CrNaSe2 (R-3m) was studied in r2SCAN, where its formation energy from the elements equals -1.10 eV per atom. PbMnO3 (lead manganite) (Pnma) was studied in r2SCAN, where its D_calc equals 7.90 g/cm³, its decomposition energy (negative if stable) equals 96 meV atom⁻¹ and its energy of cohesion equals 4.59 eV per atom. half-Heusler IrNbGe was studied in r2SCAN, where its D_calc equals 11.08 g/cm³, its decomposition energy (negative if stable) equals -200 meV atom⁻¹ and its energy of cohesion equals 6.54 eV per atom. Within PBE+D3, PICl6 (P1) is found to have a calculated electronic band gap of 1.75 eV. Within r2SCAN, PtAs2O6 (P-31m) is found to have a magnetic moment per atom of 0.00 Bohr magnetons per atom. Within PBE, LiMgH3F6 (R-3m) is found to have a formation energy from the elements of -2.35 eV per atom. WRbO3 (Pm-3m) was studied in r2SCAN, where its shear modulus μ equals 143.3 GPa and its tensile modulus equals 353 GPa. K3LiBe2F8 (P-3m1) was studied in r2SCAN, where its magnetic moment per atom equals 0.00 Bohr magnetons per atom. Within r2SCAN, LaMoN3 (R3c) is found to have a bulk modulus K of 151 GPa. Within r2SCAN+rVV10, the (0001) surface plane of PdO2 (palladium dioxide) (P-3m1) is found to have a VBM depth below vacuum of 7.74 eV. Within r2SCAN, TlNa5Se4 (C2) is found to have a formation energy from the elements of -1.02 eV per atom. AgSrP (P-6m2) was studied in HSEsol, where its D_calc equals 5.47 g/cm³ and its decomposition energy (negative if stable) equals 50 meV atom⁻¹. Within r2SCAN+rVV10, Au3O2(CO3) (C2/m) is found to have a magnetic moment per atom of 0.00 Bohr magnetons per atom. Within r2SCAN+U, TcMnBa2O6 (R-3m) is found to have a formation energy from the elements of -2.52 eV per atom. LaFeO3 (lanthanum ferrite) (R-3) was studied in r2SCAN+U, where its D_calc equals 6.00 g/cm³. In the lab, LaFeO3 (perovskite, Pnma) shows a density of 6.631 g/cm³ (from unit-cell volume). AgHgO2 (P21/c) was studied in r2SCAN, where its formation energy from the elements equals -0.26 eV per atom. Within r2SCAN, Mn7Cl12 (P1) is found to have a highest magnetic moment on any atom of 4.38 μ_B and a μ_0M_s of 0.12 T. Within r2SCAN+U, Tl2GeMoF6 (Fm-3m) is found to have a magnetic moment per atom of 0.00 Bohr magnetons per atom. ZnLaPO (P4/nmm) was studied in r2SCAN, where its formation energy from the elements equals -2.09 eV per atom. As2O3 (Fdd2) was studied in r2SCAN+rVV10, where its cell volume per atom equals 16.6 Å^3/atom. Measurements on As2O3 (P21/c) find a volume of 16.25 Å³/atom (100 K, diffraction). Within PBE, VMnF6 (R-3) is found to have a calculated electronic band gap of 0.17 eV. Mo2GaTlO8 (P-3m1) was studied in r2SCAN, where its formation energy from the elements equals -1.98 eV per atom. Within r2SCAN, Na5YO4 (P21212) is found to have a D_calc of 2.96 g/cm³, a decomposition energy (negative if stable) of 105 meV atom⁻¹ and an energy of cohesion of 4.02 eV per atom. Mn2ScH4 (I41/a) was studied in r2SCAN, where its cell volume per atom equals 8.6 Å^3/atom. ordered In0.4Al0.6P (I-4m2) was studied in HSE06, where its calculated minimum direct energy gap equals 2.30 eV. Within PBE, ZrFe2Ir5 (I4/mmm) is found to have a formation energy from the elements of -0.38 eV per atom. Within r2SCAN, Ir4Ba2B (F-43m) (NM calculation) is found to have a D_calc of 12.10 g/cm³, an energy of cohesion of 5.79 eV per atom and an electronic density of states at the Fermi level N(EF) of 0.61 per eV per atom. Rb3KNa2P2 (P-4m2) was studied in DD-RSH-CAM with spin-orbit coupling, where its calculated smallest vertical gap relative to the band gap Eg, both from DD-RSH-CAM equals 0.15 eV. Ni5Sr (F-43m) was studied in r2SCAN, where its formation energy from the elements equals 0.26 eV per atom. Within r2SCAN+rVV10, ordered RbNa0.5Li0.5Te (P-4m2) is found to have a formation energy from the elements of -1.21 eV per atom. Within r2SCAN+U, BeFeF4 (Cmcm) is found to have a magnetic moment per atom of 0.00 Bohr magnetons per atom. Within PBEsol, elpasolite YbNaRb2F6 (remark: the magnetic order is undecided) is found to have a magnetic moment per atom of 0.10 Bohr magnetons per atom.